Crystal  Symmetry  Case  experimental value  Theory  Remark  Result
trigonal BaRhO₆I  P312  (112̄0) facet, 7.9 Å thick layer  -  DFT-r2SCAN  -  calculated smallest direct gap 1.116 eV
BaZrN2  P4/nmm  (100) surface, 6.2 Å film  bulk BaZrN2 (P4/nmm): smallest direct gap 1.99 eV (298 K, diffuse reflectance)  DFT-HSE06  -  calculated smallest direct gap 1.825 eV
tetragonal InGaP₂  P4̄m2  Al substituting for Ga (Al_Ga) (site 3 of 3), 1-in-8 replacement  -  DFT-HSE06  -  substitution energy -0.42 eV
Ba2In3Bi2  C2/m  -  -  DFT-PBEsol  without LO-TO splitting  top optical phonon 132 cm-1
tetragonal PdCuIn₄  P4/mmm  -  -  DFT-PBEsol  doubtful  density of states within about 0.4 eV of the Fermi level 0.357 states/eV per atom; shear modulus (Hill average) 32.74 GPa; Young's modulus (Hill average) 86.41 GPa; Poisson's ratio (Hill average) 0.320; longitudinal speed of sound in a polycrystal 3.854 km/s; transverse speed of sound in a polycrystal 1.983 km/s
monoclinic Pd₂Te₂SeS  P2₁  neutral S vacancy (V_S), calculated in a cell of 24 atoms  -  DFT-HSE06  -  calculated widest gap near the Fermi level 0.524 eV; calculated gap between filled and empty levels 0.524 eV
Hf3MnN  Cmcm  (110) surface, 12.4 Å film  -  DFT-HSE06  -  net moment 0.59 μB/atom
MgScCu2Ga2  P-3m1  -  -  DFT-HSE06  -  density of states within about 0.4 eV of the Fermi level 0.344 states/eV per atom
tetragonal ScTi₂Ga₄  I4/mmm  (101) facet, 16.6 Å thick layer  -  DFT (LDA)  -  work function 4.64 eV
rhombohedral CuGeAsSe  R3m  neutral Cu antisite on the As site (Cu_As), calculated in a cell of 28 atoms  -  optPBE-vdW  -  density of states within about 0.4 eV of the Fermi level 0.252 states/eV per atom
Sr₄In₂Ga  -  (101̄1) slab, ~14 Å thick, indexed on the ordered crystal's axes, outermost Sr replaced by La  -  DFT-PBEsol  -  work function 3.00 eV
trigonal LiBaAlF₆  P312  (112̄0) facet, 7.7 Å thick layer  -  DFT-r2SCAN  -  surface energy 0.67 J/m2
triclinic InGa₃PSb₃  P1  (010) facet, 10.7 Å thick layer  -  DFT-PBEsol  -  ionization energy 4.66 eV
ZrMnFeP2  I-4m2  Hf substituting for Zr, 1 in 5  -  DFT-PBEsol  -  density of states within about 0.4 eV of the Fermi level 0.648 states/eV per atom
tetragonal Ti₂C  I4₁/amd  -  -  MVS  -  density of states within about 0.4 eV of the Fermi level 0.473 states/eV per atom
hexagonal HfZrCS  P6̄m2  Se substituting for S (Se_S) (next to 6 Hf), 1-in-8 replacement  -  DFT-HSE06  -  density of states within about 0.4 eV of the Fermi level 0.174 states/eV per atom
cubic Ti₂Ni  Fd3̄m  Sn substituting for Ni (Sn_Ni), 1-in-8 replacement  -  DFT-PBEsol  -  substitution energy 0.44 eV
Ge₂Si₁₀H₃  -  nanosheet, H → Br in the outermost H layer  -  DFT (LDA)  -  electron affinity 4.93 eV
monoclinic GeTe₂  C2/c  (001) facet, 11.5 Å thick layer  -  DFT-PBEsol  -  electron affinity 4.88 eV
monoclinic Al₅NAs₄  Cm  (010) facet, 5.8 Å thick layer  -  HISS  doubtful: it includes the strain energy of another functional's geometry  surface energy 0.85 J/m2
tetragonal YBiSe  P4/nmm  (100) facet, 10.6 Å thick layer  -  rev-vdW-DF2  doubtful: it includes the strain energy of another functional's geometry  surface energy 0.63 J/m2
monoclinic Al₃GaC₃  Pm  -  -  DFT-r2SCAN  -  mean distance from Al to its 4 nearest neighbours 2.057 Å; mean distance from Ga to its 4 nearest neighbours 2.102 Å
orthorhombic BaLaCuS₃  Cmcm  -  -  DFT-PBEsol  -  calculated band gap 1.22 eV
tetragonal AuAgIn₄  P4/mmm  (101) facet, 7.6 Å thick layer  -  r²SCAN+SOC  -  density of states within about 0.2 eV of the Fermi level 0.458 states/eV per atom